{"compound": "Sn₃Ge₃Se₄Te₂", "space_group": "Cm", "system": "I on the Te site (ITe) (next to 4 Ge and 2 Sn), 1 in every 6 substituted", "method": "hybrid DFT (HSE06)", "calculated max. energy gap near EF [eV]": 0.391, "calculated HOMO-LUMO energy gap ΔEHL [eV]": 0.000}
{"compound": "zinc-blende CdS", "space_group": "F4̄3m", "system": "Ir on the Cd site (IrCd), 1 in every 16 substituted", "expt.": "undoped CdS (zincblende, F-43m): band gap 2.4 eV (300 K, direct)", "method": "hybrid DFT (HSE06)", "calculated max. energy gap near EF [eV]": 1.256, "calculated HOMO-LUMO energy gap ΔEHL [eV]": 1.256, "total spin moment per cell [μ_B]": 3, "largest local magnetic moment (spin contribution) [μ_B]": 1.714}
{"compound": "orthorhombic CaHfO3", "space_group": "Pnma", "system": "N substituting for O (next to 2 Ca and 2 Hf), 1 in 24", "method": "AM05", "calculated max. energy gap near EF [eV]": 3.154, "calculated HOMO-LUMO energy gap ΔEHL [eV]": 0.347}
{"compound": "NbVO5", "space_group": "Pnma", "system": "Ta substituting for V, 1 in 4", "method": "DD-RSH-CAM", "calculated max. energy gap near EF [eV]": 4.498, "calculated HOMO-LUMO energy gap ΔEHL [eV]": 4.498}
{"compound": "chalcopyrite ZnSiAs2", "space_group": "I-42d", "expt.": "band gap 1.7 eV", "method": "N12", "calculated max. energy gap near EF [eV]": 1.123, "calculated HOMO-LUMO energy gap ΔEHL [eV]": 1.123}
{"compound": "barium gadolinium chloride BaGdCl₅", "space_group": "C2/c", "system": "neutral native Gd interstitial (Gdᵢ), 28-atom supercell", "method": "HISS", "calculated max. energy gap near EF [eV]": 3.731, "calculated HOMO-LUMO energy gap ΔEHL [eV]": 0.209, "total spin moment per cell [μ_B]": 38, "largest local magnetic moment (spin contribution) [μ_B]": 7.398}
{"compound": "Al₂ZnO₄ spinel", "system": "S on the O site (SO), 1 in every 16 substituted", "method": "HISS", "calculated max. energy gap near EF [eV]": 5.578, "calculated HOMO-LUMO energy gap ΔEHL [eV]": 5.578}
{"compound": "Ga₂S₂Te", "space_group": "I4₁md", "system": "Nb on the Ga site (NbGa), 1 in every 16 substituted", "method": "WC", "remark": "doubtful", "calculated max. energy gap near EF [eV]": 0.948}
{"compound": "AlCaSiN₃", "space_group": "P2₁", "system": "neutral vacancy on the Si sublattice (VSi), 36-atom supercell", "expt.": "undoped AlCaSiN3 (alloy, Cmc21): band gap 5.0 eV", "method": "DFT (r2SCAN)", "calculated max. energy gap near EF [eV]": 2.288, "calculated HOMO-LUMO energy gap ΔEHL [eV]": 0.396}
{"compound": "ZrHfS₂Se₂", "system": "Te on the S site (TeS) (next to 2 Hf and 1 Zr) in a sheet, 1 in every 12 substituted", "method": "EV93", "calculated max. energy gap near EF [eV]": 0.983, "calculated HOMO-LUMO energy gap ΔEHL [eV]": 0.983}
{"compound": "hexagonal InGdO₃", "method": "HISS", "calculated max. energy gap near EF [eV]": 4.150, "calculated HOMO-LUMO energy gap ΔEHL [eV]": 4.150, "largest local magnetic moment (spin contribution) [μ_B]": 6.938}
{"compound": "calcium titanate-type Al₂MgO₄", "method": "HLE17", "calculated max. energy gap near EF [eV]": 5.895, "calculated HOMO-LUMO energy gap ΔEHL [eV]": 5.895}